First-principles data

According to MACE-MPA-0 (machine-learned potential), HfZrO4 [Cmmm] has an average volume per atom of 13.0 A^3/atom.
According to DFT-PBEsol, MgH<sub>2</sub>MoO<sub>5</sub> [P-1] has an average volume per atom of 11.7 A^3/atom. In experiments on it, the volume is 11.79 Å³/atom (diffraction).
At the DFT (LDA) level, RhPd<sub>2</sub> intermetallic [P-3m1] shows an average volume per atom of 13.8 A^3/atom.
At the DFT-PBE level, Cu3Au-type MnZn<sub>3</sub> (remark: not the ground state) shows an average volume per atom of 13.8 A^3/atom. As measured, it has a volume of 14.38 Å³/atom (diffraction).
At the PBEsol+D3 level, Sb<sub>4</sub>Se<sub>3</sub>Te<sub>3</sub> [C2/m] shows an average volume per atom of 29.0 A^3/atom.
At the MEAM (force field) level, FeMn intermetallic [Pm-3m] shows an average volume per atom of 12.0 A^3/atom.
At the DFT-PBEsol level, sodium niobium oxide (NaNb<sub>2</sub>O<sub>5</sub>) [Cmmm] shows an average volume per atom of 12.1 A^3/atom.
According to Stillinger-Weber (force field), Zn<sub>2</sub>SeS [P-4m2] has an average volume per atom of 21.5 A^3/atom.
According to LAK, tin lead silicide (SnPbSi<sub>2</sub>) [P3m1] has an average volume per atom of 30.0 A^3/atom.
At the PET-OMat-S (machine-learned potential) level, scandium indium aluminum nitride (Sc<sub>3</sub>InAlN<sub>5</sub>) [Imm2] shows an average volume per atom of 11.3 A^3/atom.
According to PET-MAD-S 1.6 (machine-learned potential), tin platinum telluride (SnPtTe<sub>4</sub>) [Imma] has an average volume per atom of 31.6 A^3/atom.
According to PET-MAD-S 1.6 (machine-learned potential), CsPbCl2F [Cmmm] has an average volume per atom of 31.2 A^3/atom.
At the rev-vdW-DF2 level, selenium (Se) [Pbam] shows an average volume per atom of 24.0 A^3/atom. Experimentally, Se (P21/c) has a volume of 30.28 Å³/atom (diffraction).
At the rev-vdW-DF2 level, SnSb2Se2Te2 [R3m] shows an average volume per atom of 30.0 A^3/atom.
According to MACE-MPA-0 (machine-learned potential), In<sub>2</sub>AlPAs<sub>2</sub> [Imm2] has an average volume per atom of 26.2 A^3/atom.
At the DFT-PBE level, MgZn3Si4N8 [P1] shows an average volume per atom of 10.6 A^3/atom.
According to PET-MAD-S 1.6 (machine-learned potential), Ge<sub>3</sub>Sn<sub>5</sub> [Cm] has an average volume per atom of 32.2 A^3/atom.
According to PET-OMAD-S (machine-learned potential), lanthanum dialuminide (LaAl<sub>2</sub>) [I4<sub>1</sub>/amd] has an average volume per atom of 21.6 A^3/atom.
According to PET-OMat-S+D3(BJ) (machine-learned potential), calcium titanium manganese oxide (Ca<sub>2</sub>Ti<sub>2</sub>MnO<sub>8</sub>) [C2/m] has an average volume per atom of 12.1 A^3/atom.
At the SevenNet-l3i5 (machine-learned potential) level, CrFeS2 [P-3m1] shows an average volume per atom of 12.6 A^3/atom.
At the DFT-PBEsol level, NaCl-type gadolinium nitride shows an average volume per atom of 14.9 A^3/atom. When GdN (Fm-3m) is measured, the volume is 15.62 Å³/atom (diffraction).
According to DFT-PBEsol, Cd<sub>2</sub>STe [P3m1] has an average volume per atom of 29.4 A^3/atom.
At the DFT-PBEsol level, Co<sub>3</sub>Cu<sub>3</sub>Al<sub>2</sub> intermetallic [R-3m] shows an average volume per atom of 11.4 A^3/atom.
At the PET-OMat-S (machine-learned potential) level, CuAgAs2S2 [Pmn2_1, no. 31] shows an average volume per atom of 21.8 A^3/atom.
According to PET-OMAD-S (machine-learned potential), tetragonal molybdenum monoboride has an average volume per atom of 10.2 A^3/atom. In experiments on it, the volume is 10.23 Å³/atom (diffraction).
According to PET-OMAD-S (machine-learned potential), cadmium mercury selenide (CdHgSe<sub>2</sub>) [P3m1] has an average volume per atom of 28.5 A^3/atom.
At the PBE+D3 level, InBiSb6Te12 [Pm] shows an average volume per atom of 33.1 A^3/atom.
At the PET-OMat-S+D3(BJ) (machine-learned potential) level, wurtzite cadmium telluride shows an average volume per atom of 34.7 A^3/atom. In experiments on CdTe (F-43m), the volume is 34.01 Å³/atom (diffraction).
According to MACE-MPA-0 (machine-learned potential), EuAg<sub>4</sub>Au intermetallic [Cmmm] has an average volume per atom of 22.0 A^3/atom.
According to DFT-PBE, diamond cubic Si [Fd-3m] has an average volume per atom of 20.5 A^3/atom. When Si (Fd-3m) is measured, the volume is 20.02 Å³/atom (300 K, diffraction).
According to DFT-r2SCAN, B2 cesium chloride has an average volume per atom of 35.5 A^3/atom. Measurements on it find a volume of 35.04 Å³/atom (diffraction).
According to DFT-r2SCAN, Sn2SiGe7 [Cm] has an average volume per atom of 24.8 A^3/atom.